DFT results

Task: estimate the DFT-LDA result for PbGe9 (#44).
Answer: density of states within about 0.2 eV of the Fermi level 0.061 states/eV per atom

Task: estimate the WC result for an atomically thin sheet of TlGaSeTe.
Answer: theoretical band gap 0.0 eV

Task: estimate the MACE-MPA-0+D3(BJ) (machine-learned potential) result for 3R-tungsten disulfide (#160) (ε_[11-20] = +1.6%, uniaxial).
Answer: energy relative to the unstrained cell 3.446 meV/atom and uniaxial stress, positive in tension 3.831 GPa

Task: estimate the GGA-PBE result for TiSi2O6 (#5) (+1.5% isotropic strain within the (001) plane).
Answer: lattice constant a 9.615 Å, lattice constant b 5.128 Å, lattice constant c 5.732 Å, density 2.351 g/cm³, mean distance to the nearest neighbour 1.653 Å and shortest distance from Ti to its first shell of neighbours 1.815 Å

Task: estimate the HSE06@PBE result for a sheet of GeSb2Se4 (remark: doubtful).
Answer: electron affinity 4.6 eV

Task: estimate the SevenNet-l3i5 (machine-learned potential) result for Sr2HfFeO6 (#225).
Answer: elastic constant C11 100.5 GPa, elastic constant C12 117.6 GPa and elastic constant C44 69.20 GPa

Q: What does AM05 give for Bi2RuFeO6 (C2/m)?
A: The net magnetic moment is 0.5 μB/atom.

Q: What does r2SCAN meta-GGA give for LiSbS3 (#161)?
A: The formation energy is -0.5 eV/atom.

Task: estimate the r2SCAN meta-GGA result for hexagonal diamond Si (P63/mmc).
Answer: volume 20 Å³/atom
In the lab, Si (Fd-3m) shows a volume of 20.02 Å³/atom (300 K, diffraction).

Q: What does PET-OMat-S+D3(BJ) (machine-learned potential) give for 1T-SnSe2 (P-3m1) (+2.25% uniaxial strain along [11-20])?
A: The volume is 25 Å³/atom.
When unstrained SnSe2 (P-3m1) is measured, the volume is 25.64 Å³/atom (diffraction).

Q: What does PW91 give for ScBN2 (#187) (remark: doubtful)?
A: The density of states within about 0.2 eV of the Fermi level is 0.217 states/eV per atom.

Q: What does GGA-PBE give for OsSe2 (Pa-3) (remark: doubtful: it includes the strain energy of another functional's geometry)?
A: The formation energy is -0.2 eV/atom.
As measured, it has a formation enthalpy of -120.1 kJ/mol (298.15 K).

Task: estimate the GGA-PBEsol result for HfVO4 (Cmmm) (+1.5% biaxial strain in the (001) plane) (remark: doubtful).
Answer: energy relative to the unstrained cell 5.004 meV/atom

Task: estimate the r2SCAN meta-GGA result for K2Co3O4 (#15).
Answer: net magnetic moment 0.0 μB/atom

Q: What does GGA-PBE give for Li2HfWS6 (#146)?
A: The volume is 20 Å³/atom.

Q: What does GGA-PBEsol give for ordered GaP0.5Sb0.5 (#160) (2 GPa)?
A: The volume is 23 Å³/atom.

Q: What does SCAN give for zinc-blende beryllium selenide?
A: The volume is 17 Å³/atom.

Task: estimate the GGA-PBEsol result for Zn3GaAlO6 (R3m) (+1.5% uniaxial strain along [0001]).
Answer: lattice constant a 3.144 Å, lattice constant c 42.19 Å, density 5.364 g/cm³, mean distance to the nearest neighbour 1.944 Å, shortest distance from O to its first shell of neighbours 1.815 Å and longest distance from O to its first shell of neighbours 2.044 Å

Q: What does TPSS give for Y3Al5N8 (Cmm2)?
A: The mean electron effective mass is 0.41 m_e.

Q: What does Tersoff (force field) give for Ge3Si5 (Pmm2) (+4.5% biaxial strain in the (001) plane, other dimensions held)?
A: The energy relative to the unstrained cell is 49.03 meV/atom and the mean in-plane stress, positive in tension is 7.576 GPa.

Task: estimate the SevenNet-l3i5 (machine-learned potential) result for ordered Ta0.5Nb0.5C (#164).
Answer: formation energy -0.2 eV/atom

Task: estimate the PET-OMat-S (machine-learned potential) result for ordered Co2Hf0.5Zr0.5Si2 (#12).
Answer: bulk modulus 180 GPa

Task: estimate the LAK result for NaLi2F3 (#11) (remark: doubtful: it includes the strain energy of another functional's geometry).
Answer: formation energy -3.2 eV/atom

Task: estimate the HSEsol result for Nd2ZnTiO6 (#123).
Answer: net magnetic moment 0.6 μB/atom

Q: What does MS2 give for K2Sb4S7 (C2/c) (remark: doubtful)?
A: The hole mass (harmonic mean over directions) is 2.191 m_e.

Task: estimate the GGA-PBEsol result for Mg2ScSbO2 (#139) (4 GPa).
Answer: density of states within about 0.2 eV of the Fermi level 0.025 states/eV per atom

Task: estimate the r2SCAN meta-GGA result for Li2Ta4O11 (R-3c).
Answer: mean electron effective mass 1.25 m_e

Task: estimate the GW (G0W0@PBEsol) result for WMoSe4 (P-6m2) (+2.4% shear strain between [1-100] and [11-20]).
Answer: theoretical smallest direct gap 1.766 eV
Measurements on unstrained WMoSe4 (alloy, P63/mmc) find a smallest direct gap of 1.56 eV (optical absorption at room temperature).

Task: estimate the PBE+D3(BJ) result for Sn3MgO4 (Amm2) (-0.8% biaxial strain in the (001) plane).
Answer: volume 17 Å³/atom

Q: What does GGA-PBEsol give for HfCoSi (#216)?
A: The net magnetic moment is 0.3 μB/atom.

Task: estimate the GGA-PBEsol result for BaMo6S8 Chevrel phase (-1.6% isotropic strain within the (0001) plane) (remark: doubtful).
Answer: density of states within about 0.4 eV of the Fermi level 0.458 states/eV per atom

Task: estimate the GGA-PBE result for Ga5AlP3As3 (#25) (ε_[001] = +1%, uniaxial) (remark: doubtful).
Answer: mean electron effective mass 0.08 m_e